Computed values

Ta2TiWC2N2 (P3m1), 2 + 2 superlattice | PET-OMat-S (machine-learned potential) | average volume per atom: 10.9 Å³/atom
FeB-type zirconium monosilicide | PBE (remark: doubtful: the average over energy may be far from the value at the Fermi level itself, and can even change the other way) | density of states N(E) averaged over approximately EF ± 0.4 eV: 0.305 states/eV per atom
SnAg (R-3m) | PBE+D3(BJ) | formation energy per atom: 0.01 eV/atom
Y2Ag2MgSn (P3m1), 1 + 1 superlattice | revTPSS | density of states N(E) averaged over approximately EF ± 0.4 eV: 0.685 states/eV per atom
HgCdMgTe3 (Imm2) | PBEsol | average volume per atom: 34.1 Å³/atom
RhPd (P4/mmm), 1/1 superlattice | PBE | density of states N(E) averaged over approximately EF ± 0.4 eV: 1.751 states/eV per atom | intraband plasma frequency ωp (isotropic average): 7.427 eV | Drude plasma frequency for light polarized in the basal plane: 7.414 eV | c-axis Drude plasma frequency: 7.453 eV | directionally averaged resistivity–mean free path product: 4.226 10⁻¹⁶ Ω m² | basal-plane resistivity scaling figure of merit (ρ0λ): 4.391 10⁻¹⁶ Ω m²
Cu3Te2 (P4mm) | PBE | formation energy per atom: -0.01 eV/atom
AlGaPAs (R3m) | PBE | theoretical energy band gap: 1.08 eV
WMnSi2 (Amm2) | PBE (remark: doubtful: it includes the strain energy of another functional's geometry) | formation energy per atom: -0.05 eV/atom
AlGa2InAs2P2 (Pm), 3/3 superlattice | PBEsol | theoretical energy band gap: 0.42 eV
GaAlCO (R3m), 1/1 superlattice | MACE-MPA-0 (machine-learned potential) | G_Hill: 54.00 GPa | aggregate Young's modulus Y (VRH): 138.8 GPa | elastic stiffness coefficient c11: 263.8 GPa | elastic stiffness coefficient c12: 128.1 GPa | elastic stiffness coefficient c13: 58.95 GPa | elastic stiffness coefficient c33: 100.1 GPa
2H-BaMnO3 (P63/mmc) | r2SCAN (remark: not the ground state) | average volume per atom: 13.7 Å³/atom [lab value: volume 13.54 Å³/atom (diffraction)]
InS (indium(II) sulfide), two-dimensional crystal, bilayer, one layer rotated by 180°, S at the hollow site | PBE+D3(BJ) | theoretical energy band gap: 1.36 eV
CdHg2Zn3Se3S3 (Cm), 1 + 1 superlattice | MACE-MPA-0 (machine-learned potential) | elastic Debye temperature θD: 203.3 K
SnGe3S4 (Pm) | LDA (remark: doubtful: it includes the strain energy of another functional's geometry) | formation energy per atom: -0.39 eV/atom
AgPtMo2 (Pmm2) | TPSS | theoretical energy band gap: 0.00 eV
WS2 (tungsten disulphide), two-dimensional crystal, bilayer, one layer rotated by 180°, S at the hollow site | PBE+D3(BJ) | ionization potential: 5.29 eV
InGaSe2, sheet, two layers, parallel, Se over Ga | PBEsol+D3(BJ) (remark: doubtful) | ionization potential: 5.25 eV
InBNAs (R3m) | r2SCAN | formation energy per atom: -0.19 eV/atom
TaSTe, sheet, two layers, parallel, S over S | PBE+D3(BJ) | density of states N(E) averaged over approximately EF ± 0.2 eV: 0.707 states/eV per atom | interlayer binding energy Eb of the two sheets: 0.641 J/m^2
Co4Fe2ZnAl (P4/mmm), 1/1 superlattice | PBEsol | net magnetic moment μ: 1.15 Bohr magnetons per atom
TiMoSSe2Te (Pm), 2 + 2 superlattice | r²SCAN+D3(BJ) | density: 5.851 g/cm³ | average nearest-neighbor distance ⟨dNN⟩: 2.524 angstrom | lattice constant a: 5.907 angstrom | lattice constant b: 3.385 angstrom | length of lattice vector c: 26.20 angstrom | angle β between the conventional lattice vectors a and c: 90.02 °
TaSe2 (tantalum(IV) selenide), two-dimensional crystal, two monolayers stacked with a 180° twist, selenium above selenium | PBE+D3(BJ) | density of states N(E) averaged over approximately EF ± 0.2 eV: 0.804 states/eV per atom | interlayer binding energy Eb of the two sheets: 0.384 J/m^2
ZrTiSi (Cmcm) | PBEsol | density: 5.343 g/cm³ | average nearest-neighbor distance ⟨dNN⟩: 2.624 angstrom | lattice constant a: 3.796 angstrom | lattice constant b: 9.860 angstrom | length of lattice vector c: 5.553 angstrom | mean separation ⟨d⟩ between silicon and its 9 closest neighbors: 2.729 angstrom
Cd2ZnSeSTe (Pmn21), 2 + 2 superlattice | PBE (remark: doubtful) | mh* (harmonic average over directions): 0.162 m_e
Nb2TiTaC2 (P3m1), 2/2 superlattice | PBE | average volume per atom: 13.8 Å³/atom
BaSrTi2O6 (BST 50/50) (P4/mmm), 1/1 superlattice | revPBE | average electron effective mass: 0.57 m_e
GeSc2Se2Te2, two-dimensional crystal | optB88-vdW | theoretical minimum direct energy gap: 0.634 eV
cubic perovskite CsHgF3 (Pm-3m) | PBE (remark: doubtful) | theoretical energy band gap: 0.64 eV
InLi2Sb (P4/mmm) | PET-OMAD-S (machine-learned potential) | average volume per atom: 19.7 Å³/atom
ordered NiGe0.25Si0.75 (Pm) | MACE-MPA-0 (machine-learned potential) | G_Hill: 70.30 GPa | aggregate Young's modulus Y (VRH): 183.5 GPa
TiCu2Li2S4 (Cm), 2/2 superlattice | r2SCAN (remark: doubtful) | mh* (harmonic average over directions): 1.921 m_e